DFT results

With DFT (r2SCAN), we obtain for the lanthanum zinc silicide La3Zn2Si [P4/mmm] a ΔHf of -0.40 eV atom⁻¹.

Calculations on SiGeN2O [P21] with DFT (PBEsol) yield a cell volume per atom of 12.9 A^3/atom.

With MACE-MPA-0 (machine-learned potential), we obtain for intermetallic V6WPt [I4/mmm] (remark: without LO-TO splitting) a highest optical phonon frequency at Γ of 281 1/cm.

With DFT (r2SCAN), we obtain for In3GaP3Sb [Pm] a ΔHf of -0.29 eV atom⁻¹.

Calculations on the magnesium vanadium germanide MgVGe [P4/nmm] with BLYP yield a cell volume per atom of 17.6 A^3/atom.

Calculations on Mg2BiAsP2 [P1] with DFT (r2SCAN) yield a ΔHf of -0.34 eV atom⁻¹.

Calculations on SrOCl [C2/m] (on the lattice of CaOCl) with DD-r2SCANH yield a computed lowest direct band-gap energy E_dir of 7.475 eV.

Calculations on LaInO3 [P63/mmc] (-2.4% biaxial strain in the (0001) plane) with DFT (PBEsol) yield a cell volume per atom of 15.2 A^3/atom. Measurements on unstrained LaInO3 (Pnma) find a volume of 13.97 Å³/atom (295 K, diffraction).

With rVV10, we obtain for intermetallic Ta2TiIr [Fm-3m] a B0 of 215 GPa.

With hybrid DFT (HSE06), we obtain for the lithium mercury antimonide Li4HgSb2 [R-3m] a computed lowest direct band-gap energy E_dir of 1.493 eV.

With DFT (r2SCAN), we obtain for Zn3PI3 [Pm] a ΔHf of -0.66 eV atom⁻¹.

With HSE03, we obtain for intermetallic Li5Pd [P-62m] (remark: without LO-TO splitting) a highest optical phonon frequency at Γ of 418 1/cm.

With TASK, we obtain for Mg2Hg2Te3Se [Cm] a directional harmonic mean hole mass ⟨1/mh*⟩⁻¹ of 0.374 mₑ.

Calculations on the potassium gold chloride K5AuCl4 [C2/m] with GW (G0W0 from HSE06) yield a computed lowest direct band-gap energy E_dir of 6.119 eV.

Calculations on intermetallic Ta7Mo [Cmmm] (-1.6% biaxial strain in the (010) plane) with vdW-DF2 yield a density of states within about 0.2 eV of the Fermi energy of 1.179 states/eV per atom.

Calculations on Ge5Si [P3m1] (+1.6% uniaxial strain along [0001], other dimensions held) with r2SCAN-L yield a computed Eg of 0.34 eV.